Computed values

hexagonal GaAlBa (space group P-6m2) / r²SCAN (remark: without LO-TO splitting) / highest Γ-point phonon frequency 265 cm^-1
rhombohedral SnPb6S7 (space group R-3m), external pressure of 4.5 GPa / GGA-PBE / volume 24.9 Å^3/atom
cubic Fe4HfY (space group F-43m) / GGA-PBEsol / volume 14.3 Å^3/atom
monoclinic ordered Sc0.6Ga0.4N (space group C2/m), at the lattice parameters of Sc3Al2N5 / GGA-PBE / calculated VBM–CBM gap 1.14 eV
KBr (space group Pm-3m), at 8 GPa / GGA-PBEsol / ε(0) 5.4 [measured: KBr (phase not stated) at ambient pressure: static permittivity 4.9 (298 K, 10^2 to 10^10 Hz)]
tetragonal ordered Hf0.5Zr0.5O2 (space group P-4m2) / vdW-DF2 / calculated smallest valence-to-conduction band gap at the same k-point 4.119 eV
trigonal Al2Sn (space group P-3m1) / GGA-PBE / bulk modulus K 56 GPa
2H-metallic silver / vdW-DF-cx / density of states within about 0.2 eV of the Fermi energy 0.283 states/eV per atom / Fermi velocity averaged over the Fermi surface 13.37 10⁵ m/s
orthorhombic LaAs3O9 (space group C2221), at the lattice parameters of LaP3O9 / r²SCAN / effective mass of electrons 0.61 mₑ
trigonal ordered Ta0.25Nb0.75N (space group P3m1) / GGA-PBEsol / density of states within about 0.2 eV of the Fermi energy 0.279 states/eV per atom
monoclinic RuPdPt2Si4 (space group Pm) / PW91 / density of states within about 0.2 eV of the Fermi energy 0.278 states/eV per atom
rhombohedral CoMnNb2Sb2 (space group R3m) / r²SCAN / calculated smallest valence-to-conduction band gap at the same k-point 0.439 eV
2H-zinc monoselenide / PBEsol+D3(BJ) / calculated VBM–CBM gap 1.19 eV [measured: band gap 2.8 eV (wurtzite, 0 K, direct)]
S (space group P3121) / r2SCAN+D3(BJ) / volume 24.6 Å^3/atom [measured: S (Fddd): volume 25.76 Å³/atom (298 K, diffraction)]
rhombohedral ordered Sn0.5Ge0.5Se (space group R-3m), under uniaxial strain of +1.5% in the [1-100] direction / DFT-LDA / volume 24.2 Å^3/atom
orthorhombic PdRbCsBr5F (space group Imm2) / DFT-LDA (remark: doubtful) / hole effective mass (harmonic mean over directions) 1.083 mₑ
orthorhombic MoW2NbS8 (space group Pmm2), -1% equibiaxial strain in (010) / PBE+D3(BJ) / unit cell dimension a 3.159 Å / cell parameter along the b axis 11.99 Å / lattice parameter c 5.478 Å / ρ 6.505 g/cm^3 / average nearest-neighbor distance 2.405 Å / shortest bond length from S to its first coordination sphere 2.400 Å
L10 FeNi, +1.5% axial strain along [001] at fixed cross-section / EAM (force field) (remark: without LO-TO splitting) / highest Γ-point phonon frequency 464 cm^-1
tetragonal ordered In0.25Ga0.75N (space group P-4m2) / GGA-PBEsol / volume 12.3 Å^3/atom
rhombohedral AlBAsSb (space group R3m) / GGA-PBE / effective mass of electrons 0.34 mₑ
rhombohedral Al5P3AsSb (space group R3m) / r²SCAN / effective mass of electrons 0.34 mₑ
rhombohedral PbFe4Si3 (space group R3) / GGA-PBEsol (remark: doubtful: it includes the strain energy of another functional's geometry) / formation energy -0.11 eV/atom
Re2S3Se (space group P3m1) / rVV10 / magnetization M 0.05 Bohr magnetons per atom
monoclinic Ga6N5P (space group Cm), under uniaxial strain of +3% in the [010] direction / GGA-PBEsol / longest P bond length in the first coordination shell 2.267 Å / mean lateral strain ε_lat -0.733 %